Calculated properties

Task: estimate the PBEsol result for orthorhombic WRuIr$_{2}$ (No. 25) (uniaxially strained by +2% along [001], zero transverse strain).
Answer: density of states within about 0.2 eV of the Fermi energy 0.581 states/eV per atom, Fermi-surface average of v$_{F}$ 5.024 10⁵ m/s, strain energy per atom 10.18 meV atom⁻¹ and stress along the uniaxial loading direction (positive for tension) 12.04 GPa

Task: estimate the PBE result for tetragonal BiFeO$_{2}$S (No. 99) (+1.5% [110] uniaxial strain).
Answer: mean ε$_{trans}$ -0.369 %

Q: What does r²SCAN give for Pb2TiSnO6 (P4/mmm) (on the lattice of Ca2TiSnO6)?
A: The computed direct gap E$_{g}$,dir is 2.180 eV.

Task: estimate the PBEsol result for La2ScFeO6 (R-3) (at 20 GPa).
Answer: largest on-site spin moment 0.898 μB

Task: estimate the PBEsol result for B1 caesium iodide ((001) in-plane biaxial strain of +3%, no out-of-plane cell relaxation) (remark: without LO-TO splitting).
Answer: highest Γ-point phonon frequency 64 cm-1
Experimentally, unstrained CsI (Pm-3m) has a highest zone-centre phonon of 63.7 cm⁻¹ (give or take 1.7).

Task: estimate the EAM (force field) result for tetragonal CoAgCu$_{3}$ (No. 107).
Answer: C$_{44}$ 56.18 GPa, Poisson's ratio (Hill) 0.362, longitudinal sound velocity v$_{l}$ (polycrystalline) 4.230 km s⁻¹, transverse elastic wave velocity in the polycrystal 1.967 km s⁻¹ and Debye temperature (elastic) 279.8 K

Q: What does rSCAN give for orthorhombic BaCuF$_{4}$ (No. 36) (biaxial ε$_{∥}$ = +3%, (001) plane)?
A: The magnetic moment is 0.2 μ_B/atom.

Q: What does LDA give for trigonal LaAlO$_{3}$ (lanthanum aluminium oxide) (No. 156)?
A: The mean atomic volume is 13 Å³/atom.
As measured, LaAlO3 (Pm-3m) has a volume of 11.11 Å³/atom (diffraction).